Hf4ZnSi (space group I422), (100) surface, 13.2 Å film / PET-OMAD-S (machine-learned potential) / surface energy: 2.26 J/m2
(10-10) CrMnTe2 surface (space group P-3m1), film 7.1 angstroms in thickness / PBEsol / surface energy: 0.60 J/m2
TiGeO4 (space group Cmmm), (010) surface, 9.6 Å film / PBEsol / electron affinity: 6.69 eV
alpha-quartz BeF2, Ga dopant on a Be site, site fraction 1/9 / r²SCAN0 / calculated widest gap near the Fermi level: 4.740 eV / calculated gap between filled and empty levels: 3.659 eV / net spin moment of the cell: 1 μB / largest spin moment on one atom: 0.468 μB
GeSSe (space group P3m1) / PBE+D3(BJ) / calculated gap between filled and empty levels: 0.084 eV
(110) vacancy-ordered double perovskite Br6Cs2Pt surface (space group Fm-3m), film 3.8 angstroms in thickness / BLYP / ionization energy: 6.01 eV
Cd2SiO4 (space group Pbam), (010) surface, 4.9 Å film / PBE / ionization energy: 4.77 eV
GeN4SiSn (space group Pm) / PBEsol / static dielectric constant: 11.3
Pd (space group Im-3m) / PBE / volume: 15.4 Å³/atom; vs expt.: Pd (Fm-3m): volume = 14.71 Å³/atom (diffraction)
(100) MnP surface (space group Pnma), film 5.2 angstroms in thickness / SevenNet-0 (machine-learned potential) / surface energy: 1.90 J/m2
HfO8Zr3 (space group Pmm2), Ti dopant on a Zr site (site 2 of 2), site fraction 1/6 / r2SCAN / lattice constant a: 3.519 Å / lattice constant b: 7.274 Å / lattice constant c: 5.220 Å / mean distance from the doped site to its 4 nearest neighbours: 1.885 Å / change in volume per atom: -0.696 %
(111) Ag surface (space group Fm-3m), film 4.8 angstroms in thickness / WC / density of states within about 0.2 eV of the Fermi level: 0.306 states/eV per atom
K4BePAs (space group R3m), (11-20) surface, 5.7 Å film / RPBE+D3 / ionization energy: 1.90 eV
BN (space group P-6m2), isolated sheet, 3-layer-thick film / PBEsol / electron affinity: 1.53 eV; vs expt.: BN (cubic, F-43m): electron affinity = -0.3 eV
As2LaRh2 (space group P4/nmm) / PET-OMat-S (machine-learned potential) / formation energy: -0.97 eV/atom
Mg2SSe (space group P4/mmm), (110) surface, 8.0 Å film / LDA / calculated band gap: 2.12 eV
(11-20) In2NP surface (space group P3m1), film 3.8 angstroms in thickness / PBEsol / ionization energy: 5.40 eV
IrPt7 (space group Cmmm) / PBEsol / lattice constant a: 5.531 Å / lattice constant b: 11.04 Å / lattice constant c: 3.906 Å
(111) c-Si surface, H-terminated 9.4 Å slab / PBE / electron affinity: 3.69 eV
Pt3SSe3Te2 (space group P3m1), Sb substituting for Se (site 3 of 3), 1 in 12 / optB88-vdW (remark: doubtful: it includes the strain energy of another functional's geometry) / substitution energy: 0.26 eV
Mg (space group Fm-3m), (311) surface, 6.8 Å film / r²SCAN+D4 / surface energy: 0.80 J/m2; vs expt.: Mg (P63/mmc): mean surface energy = 0.79 J/m²
RuNiGeSi (space group P21), (100) surface, 14.0 Å film / r2SCAN / work function: 4.32 eV
Bi4SSe5, isolated sheet / PBEsol / lattice constant a: 4.090 Å / lattice constant b: 7.084 Å / height between the outermost atoms: 7.026 Å
Zr2TaSi9C12 (space group P31m) / PBEsol / calculated band gap: 0.00 eV
Ni2Pt, (001)-oriented slab, parent-cubic {110} orientation, thickness of about 12 Å, with replacement of the outermost nickel by palladium / r2SCAN / net magnetic moment: 0.57 μB/atom
(11-20) PtTe surface (space group R-3m), film 4.0 angstroms in thickness / PW91 (remark: doubtful: it includes the strain energy of another functional's geometry) / surface energy: 0.89 J/m2
AlBr3 (space group C2/m), isolated sheet, 3-layer-thick film / r²SCAN+rVV10 / cleavage energy: 0.21 J/m2
Ca2Cl2CuO2 (space group I4/mmm) / PBEsol / lattice constant a: 3.827 Å / lattice constant c: 14.87 Å / density: 3.760 g/cm³ / mean distance to the nearest neighbour: 2.304 Å / shortest distance between two atoms: 1.913 Å; vs expt.: a = 3.866, c = 14.975 Å (diffraction)
Mo3W5 (space group C2/m), Re dopant on a Mo site (next to 4 Mo and 4 W), 11.1% Re substitution / r2SCAN / density of states within about 0.4 eV of the Fermi level: 0.511 states/eV per atom
Co2Pd2Ag5Sn3 (space group P3m1) / PBEsol / formation energy: -0.02 eV/atom
(100) Nb5V2 surface (space group C2/m), film 13.9 angstroms in thickness / PET-OMat-S (machine-learned potential) / surface energy: 2.06 J/m2
Lu4PSb3 (space group Pm-3m), Ca dopant on a Lu site (next to 6 Sb), site fraction 1/16 / PBEsol / calculated gap between filled and empty levels: 0.000 eV